We ran DFT (PBEsol) on InSbSnS (R3m) and found that its calculated Eg is 0.0 eV. We ran GW (G₀W₀@HSE06) on cinnabar (HgS) (P3221) (+0.75% uniaxial strain along [0001]) and found that its calculated Eg is 2.6 eV. As measured, unstrained HgS (α (cinnabar, hexagonal), P3121) has a band gap of 2.0 eV. We ran r²SCAN+rVV10 on Sr4SeSBr4 (C2/m) and found that its calculated Eg is 3.9 eV. We ran HSE06 hybrid DFT on W7Ag (C2/m) and found that its calculated Eg is 0.0 eV. When Sr2Pd (Fm-3m) is calculated with HSE06 hybrid DFT, the calculated Eg is 0.0 eV. We ran r²SCAN+D3(BJ)-ATM+SOC on KLuSe2 (P-3m1) (-2% isotropic strain within the (10-10) plane) and found that its calculated Eg is 2.2 eV. When BaAgPSe3 (P21/m) is calculated with HSE06 hybrid DFT (remark: doubtful), the calculated Eg is 0.2 eV. We ran rVV10 on Ge2STeSe2 (Cm) (on the lattice of Si2STeSe2) (remark: doubtful: the gap is so narrow that the bands may be crossed or inverted) and found that its calculated Eg is 0.1 eV. When YZr2Au (P4mm) (in the YZr2Ni lattice) is calculated with HISS+SOC, the calculated Eg is 0.0 eV. We ran LAK on Sr2NiP (Amm2) and found that its calculated Eg is 0.0 eV. We ran PBEsol0 on Pb2Sn2SeTe3 (R3m) (+0.5% isotropic strain within the (0001) plane) (remark: doubtful: the cells may differ in a second way, such as a distortion that only some of them made, so their differences needn't come from the stated change) and found that its calculated Eg is 1.0 eV. When ZrS3 (P21/m) is calculated with rev-vdW-DF2, the calculated Eg is 1.0 eV. When ZrS3 (P21/m) is measured, the optical gap is 2.17 eV (monoclinic, single crystal, optical transmission). We ran mTASK on Al4PAs2Sb (R3m) and found that its calculated Eg is 1.5 eV. We ran MN15 on HgTe (F-43m) (+1% uniaxial strain along [111]) and found that its calculated Eg is 0.9 eV. Experiment gives unstrained HgTe (zincblende, F-43m) a band gap of 0.0 eV (298 K, zero-gap, direct). We ran r2SCAN meta-GGA on TlPF6 (R-3m) and found that its calculated Eg is 6.6 eV. When Al5GaSn (P4/mmm) (in the Mg5GaSn lattice) is calculated with DFT-LDA, the calculated Eg is 0.0 eV. We ran HISS on ZrPtPd2 (Cmcm) and found that its calculated Eg is 0.0 eV. We ran PBEsol+D3(BJ) on TlCl2Br (Cm) and found that its calculated Eg is 1.7 eV. We ran OFR2 on TaAl (P4/nmm) and found that its calculated Eg is 0.0 eV. In experiments on TaAl (phase not stated), the band gap is 0 eV (metallic, no gap). We ran DFT-LDA on HfRh4Zn2Ga (P4/mmm) and found that its calculated Eg is 0.0 eV. When HfSnGe2O8 (Cmm2) is calculated with HSE06 hybrid DFT, the calculated Eg is 3.7 eV. When TiCrN2 (C2/m) is calculated with HSE06 hybrid DFT (remark: doubtful), the calculated Eg is 0.0 eV. When MgGeO3 (P21/m) (+1.2% isotropic strain within the (001) plane) is calculated with DFT-LDA, the calculated Eg is 3.2 eV. In experiments on unstrained MgGeO3 (Pbca), the optical gap is 5.68 eV (polycrystal, 295 K, diffuse reflectance). When CaPtCuSi2 (I-4m2) is calculated with HSE06 hybrid DFT, the calculated Eg is 0.0 eV. When BaCuSn2 (R-3m) is calculated with DFT-LDA, the calculated Eg is 0.0 eV. We ran r2SCAN meta-GGA on KRhSe2 (R-3m) (in the RbRhSe2 lattice) and found that its calculated Eg is 1.0 eV. When CsNaPH (P3m1) is calculated with DD-r²SCANH, the calculated Eg is 2.5 eV. We ran PBEsol+DMFT on Ta2NbC2 (C2/c) and found that its calculated Eg is 0.0 eV. When Mg2CoZn2Cd (C2/m) is calculated with HSE06 hybrid DFT, the calculated Eg is 0.0 eV. When GaAl2N2Sb (P21) (on the lattice of GaAl2N2As) is calculated with DFT (PBEsol), the calculated Eg is 0.8 eV. We ran HSE06+D3 on Ga2PbBr6 (R3) (-3% isotropic strain within the (0001) plane) and found that its calculated Eg is 3.6 eV. When Nb6PtAg (Pm-3) is calculated with HSE12s+SOC, the calculated Eg is 0.0 eV.